[r2SCAN+D3(BJ)] monoclinic ordered GaTe0.25Se0.75 [P2/m, #10], ε_biax = +3% in the (001) plane: unit-cell parameter a = 6.822 Å, lattice parameter b = 3.959 Å, c lattice constant = 16.07 Å, mass density = 4.923 g cm⁻³, average distance from each atom to its closest neighbor = 2.485 Å, distance from tellurium to the closest atom in its first coordination shell = 2.646 Å
[GGA-PBEsol] tetragonal lithium metaborate, uniaxial [001] strain of -1%: unit-cell parameter a = 4.207 Å, c lattice constant = 6.466 Å, mass density = 2.888 g cm⁻³, average distance from each atom to its closest neighbor = 1.602 Å, distance from oxygen to the closest atom in its first coordination shell = 1.485 Å, longest O–neighbour distance in the first coordination sphere = 1.485 Å; vs experiment: unstrained LiBO2 (I-42d): a = 4.196, c = 6.511 Å (X-ray diffraction); unstrained LiBO2 (P21/c): density 2.18 g/cm³
[r²SCAN] rhombohedral Cu3In2Ni3 [R3m, #160], 3 GPa: unit-cell parameter a = 4.180 Å, c lattice constant = 20.55 Å, mass density = 9.550 g cm⁻³, average distance from each atom to its closest neighbor = 2.542 Å, average In-site bond length (first coordination sphere) = 2.672 Å
[GGA-PBE] orthorhombic Ge2Si5 [Imma, #74]: unit-cell parameter a = 3.920 Å, lattice parameter b = 27.45 Å, c lattice constant = 5.541 Å, mass density = 3.183 g cm⁻³, average distance from each atom to its closest neighbor = 2.385 Å